Calculated properties

Q: What does PET-MAD-S 1.6+D3(BJ) (machine-learned potential) give for BaPbF6 (R-3)?
A: The bulk modulus is 45 GPa.

Q: What does rev-vdW-DF2 give for Sn₂S₂TeSe (Pmc2₁)?
A: The energy of formation is -0.3 eV per atom.

Task: estimate the DFT-LDA result for ZrIr₂SiGe (I4mm).
Answer: calculated band gap 0.0 eV

Q: What does DFT (PBEsol) give for Zn₂Hg₂SSe₂Te (Amm2) (keeping the Zn₂Cd₂SSe₂Te lattice)?
A: The reflectance at 589 nm is 33.87 %, the refractive index at 589 nm is 3.497, the extinction coefficient at 589 nm is 0.964, the refractive index at 193 nm is 2.053 and the extinction coefficient at 193 nm is 2.147.

Q: What does DFT (PBEsol) give for Sr2SiGeH12 (R-3m) (+2.4% biaxial strain in the (0001) plane)?
A: The mean electron mass is 0.30 electron masses.

Task: estimate the DFT (PBEsol) result for CaCoNiGa₂ (P4₂/mmc) (keeping the CaCoNiSi₂ lattice).
Answer: density of states within about 0.2 eV of the Fermi level 0.524 states/eV per atom

Task: estimate the optB88-vdW result for InTaO4 (Cmcm) (-1.6% biaxial strain in the (001) plane).
Answer: mean electron mass 0.60 electron masses

Q: What does DFT-LDA give for POCl₃ (Pmn2₁) (remark: doubtful)?
A: The hole mass (harmonic mean over directions) is 2.800 m_e.

Q: What does LAK give for TiIn2AlO6 (R3) (+2% biaxial strain in the (0001) plane, other dimensions held)?
A: The net moment is 0.1 μB per atom.

Task: estimate the PET-OMat-S (machine-learned potential) result for InYAl₂N₄ (P3m1) ((0001) plane strained biaxially by +3%, remaining dimensions unchanged).
Answer: energy relative to the unstrained cell 22.07 meV/atom and mean in-plane stress, positive in tension 7.982 GPa

Task: estimate the HSE06 hybrid DFT result for Ta₄Fe₂NiPdSn₄ (I-4).
Answer: calculated smallest direct gap 1.427 eV and hole mass (harmonic mean over directions) 1.364 m_e

Q: What does HSE06 hybrid DFT give for SnCdS₂ (P-3m1)?
A: The calculated band gap is 0.6 eV.

Task: estimate the r2SCAN+D3(BJ) result for LiCdI3 (C2/m) (-0.8% uniaxial strain along [100]).
Answer: calculated smallest direct gap 3.026 eV

Task: estimate the HSE06 hybrid DFT result for B2 cadmium telluride.
Answer: density of states within about 0.2 eV of the Fermi level 0.585 states/eV per atom and mean Fermi velocity 9.679 10⁵ m/s

Q: What does r2SCAN+rVV10 give for Sr₂ZnO₂Cl₂ (C2/m)?
A: The mean electron mass is 0.43 electron masses.

Q: What does r2SCAN meta-GGA give for KRbCd₂Ir₂Cl₁₂ (C2) (-1% [100] uniaxial strain)?
A: The volume is 29 Å³ per atom.

Q: What does r2SCAN+rVV10 give for NiPt3O8 (P-3m1) (+0.75% biaxial strain in the (0001) plane)?
A: The mean electron mass is 1.93 electron masses.

Task: estimate the DFT (PBEsol) result for FePt₂Ge (Fm-3m).
Answer: calculated band gap 0.0 eV

Q: What does HSE06+D3 give for C₆H₄F₈N₂O₆ (P-1) ((100)-plane biaxial strain: -0.8%)?
A: The longest distance from O to its first shell of neighbours is 1.424 Å and the strain normal to the (100) plane is 0.557 %.

Q: What does r2SCAN meta-GGA give for HfTiV2N4 (Pmm2)?
A: The lattice constant a is 3.025 Å, the lattice constant b is 4.276 Å, the lattice constant c is 6.006 Å, the density is 8.213 g/cm³, the mean distance to the nearest neighbour is 2.081 Å and the shortest distance from Ti to its first shell of neighbours is 2.057 Å.

Q: What does DD-RSH-CAM give for rhombohedral double perovskite Ba₂BiTaO₆ (under 6 GPa pressure)?
A: The calculated band gap is 4.0 eV.
When Ba2BiTaO6 (R-3) is measured, the band gap is 3.2 eV (film, 40 nm, optical absorption).

Task: estimate the WC result for PuIn (P4/mmm).
Answer: net moment 2.8 μB per atom

Q: What does DFT (PBEsol) give for C15 UIr₂?
A: The net moment is 0.3 μB per atom.

Task: estimate the SCC-DFTB+LJ (tight binding) result for C₃₄H₂₂S₄ (C2/m) (under 1 GPa pressure) (remark: doubtful).
Answer: mean electron mass 5.32 electron masses